Simulation summary

Crystal	Symmetry	Theory	Remark	Result	measured
Ti5Te8	C2/m	HSE06	-	calculated least direct gap 0.22 eV	-
BaCeAgSe3	Cmcm	HSE06	-	calculated least direct gap 2.52 eV	-
K3Ho2YSe6	C2/m	HSE06	4f levels left out	calculated least direct gap 3.29 eV	-
Na2Sr3PuO6	C2/m	HSE06	-	calculated least direct gap 3.52 eV	-
AcH2F6	C2/m	HSE06	-	calculated least direct gap 4.12 eV; calculated band gap with spin-orbit coupling 3.98 eV	-
Mg4MnS5	C2/m	HSE06	-	calculated least direct gap 3.61 eV	-
Na2MgCl4	Pbam	HSE06	-	calculated least direct gap 6.41 eV; calculated band gap with spin-orbit coupling 6.39 eV	-
PdIn6Ga2O8	Fm-3m	HSE06	-	calculated least direct gap 1.93 eV; calculated band gap with spin-orbit coupling 1.85 eV	-
Li2CrP2O7	P21	HSE06	-	calculated least direct gap 4.40 eV	-
AgCuScF6	C2/c	HSE06	-	calculated least direct gap 3.48 eV	-
Na3LiPu3S8	R-3m	HSE06	-	calculated least direct gap 1.42 eV	-
Bi4Ti3O12	Aea2	HSE06	-	calculated least direct gap 4.32 eV; calculated band gap with spin-orbit coupling 3.55 eV; calculated least direct gap with spin-orbit coupling 3.97 eV	band gap 3.33 eV (orthorhombic layered perovskite (Aurivillius), powder, UV-vis diffuse reflectance spectroscopy)